First-principles data

formula  symmetry  system  functional  remark  highest zone-center phonon frequency [cm⁻¹]  expt.
CuAu-ordered CuInS2  -  -  GGA-PBEsol  without LO-TO splitting  304  CuInS2 (I-42d): highest zone-centre phonon 328 cm⁻¹ (infrared spectroscopy)
SrCaNi2Zn intermetallic  Imm2, no. 44  same cell size and shape as SrCaPd2Zn  PET-OMat-S (machine-learned potential)  without LO-TO splitting  212  -
4H-Ag  P63/mmc  -  GFN1-xTB (tight binding)  without LO-TO splitting  165  -
MoRh intermetallic  P4/mmm, no. 123  -  GGA-PBEsol  without LO-TO splitting  192  -
Ge2NiPdSi2  R-3m, no. 166  -  r²SCAN  without LO-TO splitting  281  -
Pt2Mo-type MoNi2  -  -1.5% (001) biaxial strain  GGA-PBEsol  without LO-TO splitting  274  -
CoSi2  P4/mmm  -  rVV10  without LO-TO splitting  500  -
AlAsGaSb  Pmm2, no. 25  -  r²SCAN  without LO-TO splitting  349  -
lanthanum yttrium oxide (La3YO)  Pm-3m, no. 221  at p = 0.5 GPa  r²SCAN  without LO-TO splitting  269  -
ilmenite CdO3Sn  R-3, no. 148  -  LDA  without LO-TO splitting  612  -
titanium nitride (Ti2N)  R-3m, no. 166  at p = 8 GPa  r²SCAN  without LO-TO splitting  647  -
scandium indium sulfide (ScInS3)  P21/m, no. 11  same cell size and shape as ScInSe3  GGA-PBEsol  without LO-TO splitting  339  -
AgTlSe  Pnma  -2.4% biaxial strain in the (010) plane  r²SCAN  without LO-TO splitting  159  -
W2CoIr3  R-3m  on the lattice of Nb2CoIr3  GGA-PBEsol  without LO-TO splitting  348  -
InCu2Bi intermetallic  Pmmn, no. 59  -  SevenNet-0 (machine-learned potential)  without LO-TO splitting  202  -
Mg3La3Zn2Al intermetallic  P-62m, no. 189  -  GGA-PBEsol  without LO-TO splitting  274  -
hafnium titanium telluride (HfTiTe4)  P2/m, no. 10  at p = 3 GPa  rVV10  without LO-TO splitting  244  -
FH3K4  I4/mmm, no. 139  -  r²SCAN+D3(BJ)  without LO-TO splitting  673  -
Pd2AuCu intermetallic  P4/mmm, no. 123  -  MACE-MPA-0 (machine-learned potential)  without LO-TO splitting  197  -
rutile O2Sn  P42/mnm, no. 136  -  LDA  without LO-TO splitting  758  highest zone-centre phonon 782 cm⁻¹ (rutile, single crystal, B2g, Raman active)
3R-MoSe2  -  uniaxial strain ε = +0.5% along [1-100]  PET-MAD-S 1.6+D3(BJ) (machine-learned potential)  without LO-TO splitting  354  MoSe2 (bilayer, P63/mmc): highest zone-centre phonon 354 cm⁻¹ (few layers, 2 layers, 4 K, near-resonant Raman)
TiHfO4  I41/a  -  PBEsol+SOC  without LO-TO splitting  770  -
L12 Rh3Ta  Pm-3m, no. 221  +2.25% shear, axes [110] and [001]  PET-OMat-S (machine-learned potential)  without LO-TO splitting  230  -
BrCl3NaRbTl2  Pm, no. 6  -  GGA-PBEsol  without LO-TO splitting  159  -